Calculated properties

Calculations on orthorhombic Mg3CrAu10Hg2 (Pmm2, No. 25) with DFT (PBE) yield a highest spin moment of any atom of 3.560 μB. Calculations on MnPSe3 (R-3) (at 2 GPa) with rev-vdW-DF2 yield a highest spin moment of any atom of 4.062 μB. When MnPSe3 (R-3) at ambient pressure is measured, the ordered moment is 4.74 μB (for Mn, 4.2 K, neutron powder diffraction). Calculations on monoclinic Ni5SiAs3 (C2/c, No. 15) with DFT (PBE) yield a highest spin moment of any atom of 0.000 μB. With DFT (r2SCAN), we obtain for MnP-type iron arsenide (Pnma, No. 62) ((010) biaxial strain, ε = +2.4%) a highest spin moment of any atom of 2.002 μB. When unstrained FeAs (MnP type, Pnma) is measured, the ordered moment is 0.5 μB (for Fe, double helix magnetic order). Calculations on a freestanding sheet of CrPSe4 (strained +6% along both in-plane axes) with DFT (PBEsol) yield a highest spin moment of any atom of 2.878 μB, an elastic strain energy of 45.68 meV/atom and a mean in-plane stress (σxx + σyy)/2 (negative in compression) of 2.962 N/m. With DFT (r2SCAN), we obtain for orthorhombic CsCoTlF6 (Imma, No. 74) a highest spin moment of any atom of 2.760 μB. Calculations on VCl2 (C2/m) (+1.5% biaxial strain in the (001) plane) with PBE+D3(BJ) yield a highest spin moment of any atom of 2.396 μB, an elastic strain energy of 1.488 meV/atom and a mean in-plane stress σ∥ (positive = tensile) of 1.137 GPa. Calculations on cobalt blue (CoAl2O4) with DFT (PBEsol) yield a highest spin moment of any atom of 2.437 μB. Measurements on it find an ordered moment of 2.4 μB (spinel, powder, for Co, 1.6 K, zero-field 59Co NMR with measured hyperfine coupling). With DFT (r2SCAN), we obtain for cubic NiTiF6 (Fm-3m, No. 225) (in the NiZrF6 lattice) a highest spin moment of any atom of 1.825 μB. With revTPSS, we obtain for tetragonal CrVO4 (chromium orthovanadate) (I41md, No. 109) a highest spin moment of any atom of 2.456 μB. In experiments on CrVO4 (CrVO4 type, Cmcm), the ordered moment is 2.1 μB (for Cr, neutron diffraction). Calculations on orthorhombic Mn2CrAs2O9 (Iba2, No. 45) with DFT (r2SCAN) yield a highest spin moment of any atom of 4.520 μB. Calculations on monoclinic NaCrO2 (sodium chromite) (C2/m, No. 12) with LDA+U yield a highest spin moment of any atom of 2.734 μB. Calculations on CaCr2GeO6 (Cc) with DFT (r2SCAN) yield a highest spin moment of any atom of 2.910 μB. With DFT (r2SCAN), we obtain for orthorhombic TlMnGeO4 (Pnma, No. 62) a highest spin moment of any atom of 4.520 μB. Calculations on cubic Co2Ru2O7 (Fd-3m, No. 227) with DFT (r2SCAN) yield a highest spin moment of any atom of 2.770 μB. With LDA+U, we obtain for rhombohedral La2FeGaO6 (R-3, No. 148) (remark: not the ground state) a highest spin moment of any atom of 4.305 μB.